Calculated properties

PBE+D3(BJ) gives InB7N8 (Cm) a calculated bandgap of 0.00 eV. r²SCAN+SOC predicts that SrTiO3 (strontium titanium oxide) (P63/mmc, #194) (+2% axial strain in the [1-100] direction) has a calculated bandgap of 2.25 eV. Experiment gives unstrained SrTiO3 (cubic perovskite, Pm-3m) a band gap of 3.18 eV. HSE06@PBE gives Pb2SiGeO8 (Pm) (remark: doubtful: the step to a band edge, which was taken from another method's bands, may not hold here) a calculated bandgap of 0.00 eV. r2SCAN meta-GGA predicts that SbFeO3 (R3m) (-0.75% uniaxial strain along [0001]) has a calculated bandgap of 1.74 eV. PBE0 predicts that α-CsCl (Pm-3m) (+0.5% biaxial strain in the (001) plane) has a calculated bandgap of 7.02 eV. When unstrained CsCl (Pm-3m) is measured, the band gap is 8.3 eV. revPBE predicts that Ag3In3GaSb (Pm, #6) (using the Ag3In3SnSb cell parameters) has a calculated bandgap of 0.00 eV. r²SCAN+rVV10 predicts that MgCoO3 (R-3) has a calculated bandgap of 0.00 eV. r2SCAN meta-GGA predicts that Cs2CuAlCl6 (Fm-3m) has a calculated bandgap of 1.16 eV. PBE0@PBE gives a sheet of LiO4Br (using the LiO4I cell parameters) a calculated bandgap of 6.43 eV. DFT (PBE) gives Pb2ZrSnO6 (R3m, #160) (at p = 2.5 GPa) a calculated bandgap of 3.05 eV. r2SCAN meta-GGA gives TiMoGe2 (P-6m2, #187) (+0.8% isotropic strain within the (0001) plane) a calculated bandgap of 0.00 eV. DFT (PBEsol) gives BiO2 (bismuth tetroxide) (P42/mnm, #136) a calculated bandgap of 0.00 eV. Experimentally, BiO2 (monoclinic, C2/c) has an optical gap of 2.0 eV (powder, UV-Vis diffuse reflectance). HSE06@PBE predicts that Cd2ZnTe3 (Cm, #8) has a calculated bandgap of 1.31 eV. DFT (PBEsol) predicts that Co3NiSb3As5 (Pm) has a calculated bandgap of 0.00 eV. HSE06@PBE gives CdGeI4 (Pm, #6) (-2.25% axial strain in the [010] direction) a calculated bandgap of 2.37 eV. HSE06@PBE gives PAsO4 (Pnma) (-3% biaxial strain in the (100) plane) a calculated bandgap of 6.56 eV. DFT (PBE) gives HfZrGeSiO8 (I-4) (+2.25% uniaxial strain along [100]) a calculated bandgap of 3.89 eV. PBE0 predicts that In5AlN6 (P31m, #157) has a calculated bandgap of 1.97 eV. HSE06 hybrid DFT predicts that ordered CdS0.5Se0.5 (P-6m2, #187) has a calculated bandgap of 0.67 eV. DFT (PBEsol) predicts that ordered Ga0.25Al0.75N (P-4m2, #115) (biaxially strained by -3.6% in the (110) plane, cell otherwise fixed) has a calculated bandgap of 3.02 eV. Measurements on Ga0.25Al0.75N (alloy, P63mc) find a band gap of 5.2 eV (film, doped, 295 K, photoluminescence). DFT (PBEsol) gives Al6PAs5 (Pm) (-4.5% biaxial strain in the (001) plane) a calculated bandgap of 0.71 eV. PBE0@PBE gives Ga3PAs2 (P63mc, #186) a calculated bandgap of 2.23 eV. r2SCAN meta-GGA predicts that FeSi-type ruthenium monosilicide (P213, #198) (biaxially strained by +3.6% in the (001) plane, cell otherwise fixed) has a calculated bandgap of 0.16 eV. In the lab, unstrained RuSi (P213) shows a band gap of 0.26 eV (electrical transport). GW (G₀W₀@PBE) predicts that Ti2Si3C5 (P3m1, #156) (+2.4% axial strain in the [1-100] direction) has a calculated bandgap of 1.42 eV.